Calculated properties

Crystal	Space group	System	Functional	Remark	Result	measured
tetragonal YLuPSbO₈	#119	on the lattice of YLuPAsO8	r2SCAN	without LO-TO splitting	highest Γ-point phonon frequency 1083 cm⁻¹	-
cubic Mg₃CdSe₄	#215	-	PET-MAD-S 1.6 (machine-learned potential)	-	average volume per atom 27 A^3/atom	-
MgV2O6	C2/m	-	r2SCAN	doubtful: a label or description may not fit the structure that was computed	average volume per atom 13 A^3/atom	volume 11.28 Å³/atom (diffraction)
trigonal Cd₂SeTe	#156	-	r2SCAN+SOC	-	average volume per atom 32 A^3/atom	-
hexagonal BaSi₂	#191	-2% biaxial strain in the (11-20) plane	r2SCAN	-	min. optical phonon freq. at Γ (imag. as negative) -55.77 cm⁻¹	-
rhombohedral CsLaTe₂	#160	-	DSH	-	theoretical direct band gap 3.348 eV	-
rhombohedral GaBAs₂	#160	at 5 GPa	PBEsol	without LO-TO splitting	highest Γ-point phonon frequency 666 cm⁻¹	-
Mg2SiGeSe6	R3	-	PBEsol	-	min. optical phonon freq. at Γ (imag. as negative) 88.10 cm⁻¹	-
hexagonal Ti₆PtAs₂	#189	-	PET-OMat-S (machine-learned potential)	-	elastic stiffness c44 68.29 GPa; ν_H 0.321; longitudinal wave speed c_L in a polycrystal 5.469 km s⁻¹; aggregate shear-wave velocity V_S 2.811 km s⁻¹; Debye temperature from elastic wave velocities 367.9 K	-
tetragonal Ni₂HfGe₂	#139	-	AM05	-	ΔE_f -0.5 eV per atom	-
orthorhombic Ca₃Ni₂O₅	#71	-	PBEsol	doubtful; without LO-TO splitting	highest Γ-point phonon frequency 679 cm⁻¹	-
tetragonal Ir₂PdIn₂Ga	#107	-	vdW-DF-cx	doubtful: it includes the strain energy of another functional's geometry	enthalpy of mixing ΔH_mix from the P4/mmm end members Ir₂PdGa₃ and Ir₂PdIn₃ 31.81 meV atom⁻¹	-
rhombohedral CoNi₃	#166	+1.6% biaxial strain in the (0001) plane	PBEsol+DMFT	-	max. long-lived d moment (PM state) 1.072 μ_B; maximum instantaneous local moment of a d shell 1.704 μ_B; quasiparticle mass enhancement 1/Z 2.469	-
trigonal GaAlWO₆	#163	-	BEEF-vdW	-	Debye temperature from elastic wave velocities 546.3 K	-
monoclinic W₂TiMoSi₄	#6	-	PBEsol	-	ΔE_f -0.4 eV per atom	-
tetragonal Ba₄BiTe₂Br	#139	-	HSE06	-	average volume per atom 44 A^3/atom	-
hexagonal V₄NiGaC₂	#187	-	HSE06	-	density of electronic states g(E) within roughly 0.2 eV on either side of the Fermi level 0.391 states/eV per atom; arithmetic mean of the Voigt and Reuss shear moduli 111.8 GPa; Hill-averaged Young's modulus 286.8 GPa; elastic stiffness c11 378.7 GPa; elastic stiffness c12 151.2 GPa; elastic stiffness c13 132.7 GPa	-
Cs4HFBr2	P2/m	-	r2SCAN	-	mass density 3.873 g/cm³; average nearest-neighbor distance 3.248 angstrom; lattice parameter along the a axis 8.173 angstrom; unit-cell edge length b 4.722 angstrom; c-axis lattice parameter 8.357 angstrom; lattice parameter β (conventional cell) 109.0 °	-
K2Li2TiTe4	C222	-	SCAN+rVV10	-	ΔE_f -1.1 eV per atom	-
tetragonal Sc₂GaN₃	#139	+2% biaxial strain in the (001) plane	r2SCAN	-	average volume per atom 11 A^3/atom	-
Ge5SSe2Te2	R3m	+2% biaxial strain in the (0001) plane, other dimensions held	r2SCAN	without LO-TO splitting	highest Γ-point phonon frequency 232 cm⁻¹	-
Ta3Co2Cu	P-3m1	-	r2SCAN	without LO-TO splitting	highest Γ-point phonon frequency 240 cm⁻¹	-
rhombohedral B₇N₆As	#160	-	LDA	-	density of electronic states g(E) within roughly 0.4 eV on either side of the Fermi level 0.062 states/eV per atom	-
rhombohedral BaPb₂I₆	#166	-	r2SCAN+rVV10	-	ΔE_f -1.4 eV per atom	-